First-principles data

According to GW (G0W0@PBE), Mo2SSe3 in P3m1 (+2% biaxial strain in the (0001) plane) has a theoretical energy gap of 0.83 eV. According to DFT (PBE), monoclinic In3PAsSb in Cm, No. 8 (biaxial ε_∥ = -1.2%, (100) plane) has a theoretical energy gap of 0.00 eV. At the r2SCAN+rVV10 level, hexagonal ordered Sn0.25Ge0.75I2 in P-6m2, No. 187 shows a theoretical energy gap of 1.31 eV. At the HSE06@PBE level, monoclinic BaSnS2 in P21/c, No. 14 (biaxial ε_∥ = +3%, (010) plane) shows a theoretical energy gap of 2.38 eV. When unstrained BaSnS2 (monoclinic, P21/c) is measured, the band gap is 2.4 eV. According to HSE06 hybrid DFT, PdO in Fm-3m has a theoretical energy gap of 0.00 eV. In experiments on PdO (P42/mmc), the band gap is 0.8 eV. According to GW (G0W0@PBE), Pb2SnTiO6 in R3m (+2% biaxial strain in the (0001) plane) has a theoretical energy gap of 3.34 eV. According to r2SCAN meta-GGA, tetragonal CoCu2 in I4/mmm, No. 139 has a theoretical energy gap of 0.00 eV. According to HSE06 hybrid DFT, hexagonal ordered Ge1.5Si1.5N4 in P-6, No. 174 (biaxial ε_∥ = +1.2%, (0001) plane) has a theoretical energy gap of 4.49 eV. At the PBE0@PBE level, chalcopyrite ZnSiAs2 in I-42d (-1% biaxial strain in the (001) plane) shows a theoretical energy gap of 2.47 eV. In the lab, unstrained ZnSiAs2 (chalcopyrite, I-42d) shows a band gap of 1.7 eV (298 K). At the HSE06@PBE level, monoclinic In2GeSnO7 in Cm, No. 8 shows a theoretical energy gap of 3.31 eV. According to PBEsol0, rhombohedral BaTiO3 has a theoretical energy gap of 4.71 eV. Measurements on BaTiO3 (perovskite) find a band gap of 3.2 eV (approximate, undoped). According to GW (G0W0@PBE), galena (PbS) (biaxial ε_∥ = -0.5%, (001) plane) has a theoretical energy gap of 0.79 eV. Measurements on unstrained PbS (Fm-3m) find a band gap of 0.41 eV (direct). At the HSE06@PBE level, a sheet of WMoTe4 (-1.5% uniaxial strain in its plane, at right angles to a shortest lattice vector) shows a theoretical energy gap of 1.64 eV. At the GW (G0W0@PBE) level, h-BN in P63/mmc, No. 194 (biaxial ε_∥ = +2%, (0001) plane) shows a theoretical energy gap of 4.86 eV. Measurements on unstrained BN (h-BN, P63/mmc) find a band gap of 5.97 eV (approximate). According to HSE03, tetragonal Sr4Hf3O10 in I4/mmm, No. 139 (at the lattice parameters of Sr4Ti3O10) has a theoretical energy gap of 5.28 eV. At the DFT (PBEsol) level, MnP-type FeAs shows a theoretical energy gap of 0.00 eV. Measurements on it find a band gap of 0 eV (metallic, no gap). At the WC level, Sr2FeTeO6 in Fm-3m shows a theoretical energy gap of 0.00 eV. According to DFT (PBEsol), orthorhombic SiO2 in Pna21, No. 33 (uniaxial strain ∥ [010]: +1.2%) has a theoretical energy gap of 5.65 eV. As measured, unstrained SiO2 (quartz, P3121) has a band gap of 9.0 eV (approximate). At the GFN1-xTB (tight binding) level, hexagonal WTiSe4 in P-6m2, No. 187 (remark: doubtful: it relaxed to a cell whose proportions differ from the given one's by over 8%) shows a theoretical energy gap of 0.00 eV. According to HSE06@PBE, rhombohedral ordered Ga0.5Al0.5As0.5Sb0.5 in R3m, No. 160 has a theoretical energy gap of 1.02 eV. According to SCAN, rhombohedral ZrGeO4 in R-3m, No. 166 has a theoretical energy gap of 5.13 eV. At the rev-vdW-DF2 level, cubic perovskite SrSnO3 (uniaxial strain ∥ [001]: +2%) shows a theoretical energy gap of 0.55 eV. In the lab, unstrained SrSnO3 (perovskite, Pnma) shows an optical gap of 4.06 eV. According to B3LYP, tetragonal Sc2AsPO8 in I-4m2, No. 119 has a theoretical energy gap of 6.48 eV. According to HSE06@PBE, bridgmanite (MgSiO3) in Pnma, No. 62 has a theoretical energy gap of 7.85 eV. As measured, MgSiO3 (enstatite, Pbca) has a band gap of 8.8 eV (300 K, normal-incidence specular reflectance). According to PBE0@PBE, trigonal ZnSiN2 in P3m1, No. 156 ((0001) in-plane biaxial strain of +2.25%, no out-of-plane cell relaxation) has a theoretical energy gap of 2.52 eV. At the HSE06@PBE level, a two-dimensional (2D) nanosheet of In2GaSe3 shows a theoretical energy gap of 2.43 eV. At the DFT-LDA level, tetragonal TaRuCN in P4/mmm, No. 123 (at the lattice parameters of TaNbCN) shows a theoretical energy gap of 0.00 eV. According to HSE03, monoclinic Sb2SeTe2 in C2/m, No. 12 (biaxial ε_∥ = +1.5%, (001) plane) has a theoretical energy gap of 0.24 eV. When unstrained Sb2SeTe2 (R-3m) is measured, the band gap is 0.34 eV (296 K, optical transmission). At the r2SCAN meta-GGA level, monoclinic Pb3ZrSn2O9 in Cm, No. 8 shows a theoretical energy gap of 3.55 eV. At the HSEsol level, orthorhombic BaBiO2Cl in Cmcm, No. 63 (biaxial ε_∥ = +1%, (001) plane) shows a theoretical energy gap of 4.39 eV. In experiments on unstrained BaBiO2Cl (Cmcm), the band gap is 3.71 eV (powder, UV-vis diffuse reflectance). At the rev-vdW-DF2 level, rhombohedral FeCoSi4 in R-3m, No. 166 (at 15 gigapascals) shows a theoretical energy gap of 0.00 eV. At the SCAN level, Pd2GeSi in P21 shows a theoretical energy gap of 0.00 eV.